BLYP run on Na3MoO4Cl (P4/nmm) finished: calculated Eg = 4.20 eV
r2SCAN+rVV10 run on Ba3GeS5 (Pnma) finished: calculated Eg = 2.51 eV [experiment: band gap 3.0 eV (orthorhombic, single crystal)]
LC-ωPBE run on KSb (P2_1/c), structure relaxed with r2SCAN+rVV10 finished: calculated Eg = 5.36 eV [experiment: band gap 0.9 eV]
an optimally tuned hybrid run on CsSmCdSe3 (Cmcm), on the r2SCAN+rVV10 structure (remark: 4f levels left out) finished: calculated Eg = 3.76 eV [experiment: band gap 2.47 eV (single crystal, (010) face)]
PBE0 run on chalcopyrite LiGaTe2, structure relaxed with r2SCAN+rVV10 finished: calculated Eg = 3.15 eV [experiment: band gap 2.31 eV (chalcopyrite)]
HISS run on In(OH)3 (R-3), using the r²SCAN-relaxed structure finished: calculated Eg = 5.64 eV [experiment: In(OH)3 (Im-3): band gap 5.15 eV]
HSEsol run on CdP4 (P2_1/c) finished: calculated Eg = 0.81 eV [experiment: band gap 0.91 eV]
HSE06+D3 run on Sb2O3 (Fd-3m) finished: calculated Eg = 4.06 eV [experiment: band gap 4.2 eV (senarmontite)]
HSE06 run on B1 AgBr finished: calculated Eg = 2.04 eV [experiment: band gap 2.7 eV (indirect)]
revPBE run on ferroelectric Sn2P2S6 (remark: it relaxed far from the starting structure) finished: calculated Eg = 2.70 eV
DD-r2SCANH with spin-orbit coupling run on CuSCN (Pbca), on the r2SCAN structure finished: calculated Eg = 4.22 eV [experiment: CuSCN (phase not stated): band gap 3.5 eV]
HLE17 run on rhombohedral AgTaO3 (R3c), using the r²SCAN-relaxed structure finished: calculated Eg = 2.25 eV
PBE0 run on cubic Y2O3 (Ia-3) finished: calculated Eg = 6.40 eV [experiment: band gap 5.6 eV (approximate)]
r2SCANh run on CsCl-type CsAu finished: calculated Eg = 1.62 eV [experiment: optical gap 2.6 eV (optical absorption)]
r2SCANh run on NdN (Fm-3m) (remark: 4f levels left out) finished: calculated Eg = 0.62 eV
optB88-vdW run on SrGa2S4 (Fddd) finished: calculated Eg = 2.71 eV [experiment: band gap 4.4 eV (orthorhombic)]
HSE06 run on NbSbO4 (Pna2_1) finished: calculated Eg = 3.70 eV [experiment: band gap 3.12 eV (powder)]
HSEsol run on KAg2SbS3 (P-1) finished: calculated Eg = 2.52 eV
HSE06 run on kesterite Cu2ZnSnS4, using the r²SCAN-relaxed structure finished: calculated Eg = 1.31 eV
r2SCAN run on ZnS2 (Pa-3) finished: calculated Eg = 1.79 eV [experiment: band gap 2.7 eV]
B3LYP run on DyFeO3 (Pnma) (remark: 4f levels left out) finished: calculated Eg = 3.54 eV [experiment: DyFeO3 (Pnma): band gap 2.1 eV (nanostructure)]
HSE06 run on omeiite (OsAs2) finished: calculated Eg = 1.29 eV [experiment: optical gap 0.9 eV (298 K, diffuse reflectance)]
LC-ωPBE run on calcite-type VBO3 (R-3c), on the r2SCAN+U structure finished: calculated Eg = 8.85 eV
r2SCAN0 run on ilmenite MgTiO3 finished: calculated Eg = 6.50 eV [experiment: band gap 3.7 eV (geikielite)]
HSE06+D3 run on hexagonal YAlO3 (P6_3/mmc) finished: calculated Eg = 5.52 eV
r2SCAN+D4 run on Tl2SnS3 (C2/m) finished: calculated Eg = 1.18 eV [experiment: band gap 1.44 eV (monoclinic)]
B3LYP run on double perovskite Cs2NaFeCl6 (Fm-3m), on the r2SCAN+U+rVV10 structure finished: calculated Eg = 3.18 eV [experiment: optical gap 2.1 eV (roughly, at room temperature, by optical absorption and photoluminescence, on a single crystal)]
r2SCAN+D3 run on KSi2P3 (C2/c) finished: calculated Eg = 1.22 eV
r2SCAN+rVV10 run on chalcopyrite AgInS2 (I-42d) finished: calculated Eg = 0.79 eV [experiment: band gap 1.9 eV (chalcopyrite, direct, at unspecified low temperature, electroreflectance)]
PBE+D3 run on monoclinic NaSbS2 (C2/c) finished: calculated Eg = 0.43 eV [experiment: optical gap 1.73 eV (at room temperature, by diffuse reflectance, on a powder)]
HSE06 run on RbSc(SeO3)2 (P6_3mc) finished: calculated Eg = 6.01 eV [experiment: optical gap 4.9 eV (298 K, UV-vis diffuse reflectance)]
G0W0@r2SCAN run on AgBiP2Se6 (R-3), structure relaxed with r2SCAN+rVV10 finished: calculated Eg = 2.27 eV [experiment: band gap 1.6 eV (an indirect gap, at 20 K, by optical transmission, on a thin flake)]